Simulation summary

Task: estimate the PBEsol+D3(BJ) result for In₂SeS (Cm, monoclinic).
Answer: volume 26 Å³ per atom

Task: estimate the r²SCAN+D3(BJ) result for Au (Fm-3m) (-1.6% uniaxial strain along [001]).
Answer: volume 17 Å³ per atom
In the lab, unstrained Au (Fm-3m) shows a volume of 16.88 Å³/atom (293 K, diffraction).

Q: What does GW (G0W0 from PBE) give for antiperovskite Li3OBr (Pm-3m)?
A: The calculated smallest direct gap is 6.380 eV.

Task: estimate the PBEsol result for ScGa₃Al₂N₆ (P3m1, trigonal).
Answer: volume 12 Å³ per atom

Q: What does PET-OMat-S (machine-learned potential) give for PbRuP2 (R3m) (at 4 GPa)?
A: The volume is 22 Å³ per atom.

Q: What does MACE-MPA-0 (machine-learned potential) give for Pd2Si (P-62m) (-3% biaxial strain in the (0001) plane)?
A: The volume is 14 Å³ per atom.
When unstrained Pd2Si (P-62m) is measured, the volume is 13.94 Å³/atom (diffraction).

Q: What does PBEsol give for a sheet of BiSbSeTe2 (+1% biaxial strain in its plane)?
A: The lowest optical phonon at the zone centre (negative if imaginary) is 43.01 cm⁻¹.

Q: What does PET-OMat-S (machine-learned potential) give for Cd₅Hg₃S₄Se₄ (R3m, rhombohedral)?
A: The volume is 28 Å³ per atom.

Task: estimate the r²SCAN+rVV10 result for Ge₂SSe (Pm, monoclinic) ((001)-plane biaxial strain: +1%).
Answer: lattice constant a 4.533 Å, lattice constant b 7.492 Å, lattice constant c 10.76 Å, density 4.660 g/cm³, mean distance to the nearest neighbour 2.468 Å and shortest distance from S to its first shell of neighbours 2.420 Å

Task: estimate the SevenNet-0 (machine-learned potential) result for TiV₂NbO₈ (Immm, orthorhombic) (under +2.25% shear between [100] and [001]).
Answer: energy relative to the unstrained cell 1.168 meV/atom and shear stress 1.509 GPa

Task: estimate the PET-OMat-S (machine-learned potential) result for Al₂Cu (P4/mmm, tetragonal).
Answer: volume 16 Å³ per atom
In the lab, Al2Cu (I4/mcm) shows a volume of 14.96 Å³/atom (diffraction).

Task: estimate the PBEsol result for Ge₂ZrTiO₆ (Pmm2, orthorhombic).
Answer: volume 13 Å³ per atom

Q: What does HSE06@PBE give for a sheet of CaSnO2 (+1.6% biaxial strain in its plane)?
A: The calculated smallest direct gap is 2.720 eV.

Q: What does HSE03 give for BiSc₂F₉ (Cmmm, orthorhombic) (fixed YSc₂F₉ cell)?
A: The calculated band gap is 5.8 eV.

Task: estimate the PBEsol result for Lu₃In₂N₅ (C2/m, monoclinic).
Answer: mean electron effective mass 0.34 electron masses

Q: What does PBEsol give for Hf₂ZrSi₃N₈ (P1, triclinic)?
A: The calculated band gap is 2.6 eV.